Q: What does PBEsol give for Mo2Ta4Zr2Si3Ge (#5)?
A: The V/N is 16.3 Å³/atom.

Q: What does r²SCAN+rVV10 give for C18H16S2 (P21/c) (at 4.5 GPa)?
A: The V/N is 8.1 Å³/atom.
When C18H16S2 (P21/c) at ambient pressure is measured, the volume is 10.58 Å³/atom (300 K, diffraction).